1. WSeTe (space group P-3m1), +1% biaxial strain in the (0001) plane: GLLB-SC calculated smallest valence-to-conduction band gap at the same k-point 1.424 eV
2. FeNbSb half-Heusler: r2SCAN calculated smallest valence-to-conduction band gap at the same k-point 1.405 eV
3. Sn2PtS3Se3 (space group Cm), +2.4% biaxial strain in the (001) plane: r2SCAN+rVV10 calculated smallest valence-to-conduction band gap at the same k-point 1.300 eV
4. HfSe₂, nanosheet: PBEsol calculated smallest valence-to-conduction band gap at the same k-point 1.395 eV
5. In3GaSe2S2 (space group P3m1), +3% biaxial strain in the (0001) plane: r2SCAN+D3(BJ) calculated smallest valence-to-conduction band gap at the same k-point 0.496 eV
6. GaBP₂ (space group R3m), -3% biaxial strain in the (0001) plane: r2SCAN calculated smallest valence-to-conduction band gap at the same k-point 1.641 eV
7. Ga₄TeSe₂S (space group P3m1): PBE+D3 calculated smallest valence-to-conduction band gap at the same k-point 0.603 eV
8. Sr4ZrTi3O12 (space group Pmmm), at 6 GPa: HSE06 calculated smallest valence-to-conduction band gap at the same k-point 3.722 eV
9. beta-quartz GeO₂: HSE06@PBE calculated smallest valence-to-conduction band gap at the same k-point 4.925 eV; vs observed: GeO2 (rutile, P42/mnm): band gap = 4.68 eV (10 K, optical absorption)
10. SnGeSi2O8 (space group P2/m), +3% uniaxial strain along [010], other dimensions held: PBE calculated smallest valence-to-conduction band gap at the same k-point 1.695 eV
11. Sn₂ZnGeO₄ (space group Cm), +1.2% biaxial strain in the (100) plane: HSE06@PBE calculated smallest valence-to-conduction band gap at the same k-point 2.610 eV
12. ice VIII (H₂O), +5.4% shear strain between [110] and [001]: HSE06@PBE calculated smallest valence-to-conduction band gap at the same k-point 7.528 eV; vs observed: unstrained H2O (ice, P63/mmc): optical gap = 7.4 eV (ultraviolet absorption edge)